DFT results

compound, symmetry, case, theory, remark, result, experiment
LaAlSi, I4_1md, -, PET-OMAD-S (machine-learned potential), -, elastic stiffness coefficient c44 49.87 GPa; Poisson's ratio from the Hill-averaged bulk and shear moduli 0.265; isotropic aggregate VP 5.350 km/s; vt (polycrystal) 3.027 km/s; elastic Debye temperature θD 356.4 K, -
ZrNbVN3, P6_322, -, DFT-PBEsol, without LO-TO splitting, top zone-centre optical mode 585 cm-1, -
Sc2TeS, P6_3/mmc, -3.6% biaxial strain in the (0001) plane, DFT-r2SCAN, -, lattice strain Δd/d0 of the (0001) planes 2.927 %, -
MgBeZnSe3, P3m1, -, DFT-PBEsol, -, elastic stiffness coefficient c13 37.59 GPa; elastic stiffness coefficient c33 125.9 GPa; elastic stiffness coefficient c44 17.40 GPa; Poisson's ratio from the Hill-averaged bulk and shear moduli 0.325; isotropic aggregate VP 4.651 km/s; vt (polycrystal) 2.368 km/s, -
Lu2Sc3AgSe8, R3m, -, MACE-MPA-0 (machine-learned potential), -, incompressibility 53 GPa, -
Ga2Al2BP5, R3m, -, rev-vdW-DF2, doubtful: it includes the strain energy of another functional's geometry, formation energy per atom -0.36 eV/atom, -
ZnPb2SnTe4, P2/m, -, r2SCAN+SOC, -, electronic density of states near the Fermi level (within about 0.2 eV) 0.139 states/eV per atom, -
Hf3Si2, P4/mbm, -2% biaxial strain in the (110) plane, DFT-r2SCAN, -, atomic volume 17.5 Å^3/atom, -
γ''-NbNi3, I4/mmm, +2% uniaxial strain along [001], MS-PBEl, -, electronic density of states near the Fermi level (within about 0.2 eV) 0.421 states/eV per atom; average electron speed at the Fermi level 4.058 10⁵ m/s; strain energy Es 3.631 meV/atom; uniaxial stress (tension positive) 4.736 GPa, -
InGaAl2P2Sb2, P2, -1.2% biaxial strain in the (001) plane, DFT-PBEsol, -, strain energy Es 2.164 meV/atom; direction-averaged in-plane stress σip (positive for tension) -1.144 GPa, -
HfSe2I2, C2/m, -, r2SCAN+D3(BJ)-ATM, -, average electron effective mass 0.77 m_e, -
AuInSn, P63mc, -, DFT-PBEsol, -, electronic density of states near the Fermi level (within about 0.2 eV) 0.439 states/eV per atom; ħω_p (directional average) 7.013 eV; basal-plane Drude plasma energy ħω_p 7.369 eV; Drude ħω_p (c-axis component) 6.242 eV; direction-averaged resistivity scaling figure of merit (ρ0λ) 10.38 10⁻¹⁶ Ω m²; ρλ figure of merit for basal-plane transport 9.623 10⁻¹⁶ Ω m², -
TiSiC2, P-4m2, -, DFT (LDA), -, formation energy per atom -0.01 eV/atom, -
CsPdCl3, C2/m, -, v2-sregTM, -, hole effective mass (harmonic mean over directions) 3.367 m_e, -
TlNbOBr4, C2, at 1 GPa, SCAN+rVV10, -, theoretical bandgap 1.25 eV, -
Mg2Rh3In, Cmmm, -0.75% uniaxial strain along [100], DFT-r2SCAN, -, atomic volume 15.3 Å^3/atom, -
NbZrCN, R3m, -, rSCAN, -, electronic density of states near the Fermi level (within about 0.2 eV) 0.327 states/eV per atom; average electron speed at the Fermi level 6.758 10⁵ m/s, -
Pt4Al7Sn, P-43m, -, TPSS, doubtful: it includes the strain energy of another functional's geometry, enthalpy of mixing ΔH_mix from the Fm-3m end members PtSn2 and PtAl2 15.69 meV/atom, -
CaO2, Pa-3, -, r2SCAN+D3(BJ), -, formation energy per atom -2.15 eV/atom, "CaO2 (CaC2 type, I4/mmm): formation enthalpy = -157.5 kcal/mol (298 K)"
Ba3Al2MoO9, P-3m1, at 4 GPa, PET-OMAD-S (machine-learned potential), -, lowest Γ-point phonon frequency excluding acoustic modes (imaginary reported as negative) 116.8 cm-1, -
Sr2Ta2O7, Cmcm, +3.38% shear strain between [100] and [001], RS-DDH, -, theoretical smallest direct gap 5.126 eV, unstrained Sr2Ta2O7 (Cmcm): band gap = 4.6 eV
half-Heusler ZrIrSb, -, -1.2% biaxial strain in the (001) plane, DFT-r2SCAN, -, strain energy Es 5.373 meV/atom; direction-averaged in-plane stress σip (positive for tension) -3.402 GPa, -
K2PbI4, C2/m, -, DFT-HSE06, -, theoretical bandgap 3.23 eV, -
CaLa2PtAl3Ge2, Amm2, -, AM05, -, formation energy per atom -0.79 eV/atom, -
Hf4ZnSnN2, P-6m2, -, DFT-PBEsol, -, formation energy per atom -1.10 eV/atom, -
MgAl2Se4, I-4, -, DFT-HSE06, -, elastic stiffness coefficient c33 52.53 GPa; elastic stiffness coefficient c44 30.98 GPa; Poisson's ratio from the Hill-averaged bulk and shear moduli 0.262; isotropic aggregate VP 4.185 km/s; vt (polycrystal) 2.375 km/s; elastic Debye temperature θD 266.6 K, -
GaAlSb2, P3m1, "+2% uniaxial strain along [0001], other dimensions held", WC, -, strain energy Es 3.980 meV/atom; uniaxial stress (tension positive) 2.119 GPa, -
SrPdSb, P-6m2, +2% uniaxial strain along [1-100], DFT-r2SCAN, -, mean strain normal to the load axis -0.679 %, -
Bi2Te3-type In2Te3, R-3m, +2.4% uniaxial strain along [0001], DFT (LDA), -, lowest Γ-point phonon frequency excluding acoustic modes (imaginary reported as negative) 23.15 cm-1, -
Fr2Mn2BrCl5, Amm2, +0.8% uniaxial strain along [100], DFT-r2SCAN, not the ground state, atomic volume 30.9 Å^3/atom, -
LaCuAl3, Fmm2, -, HISS, -, theoretical bandgap 0.00 eV, -
LaZrNi2Ge2, P-3m1, -, DFT (LDA), -, atomic volume 17.5 Å^3/atom, -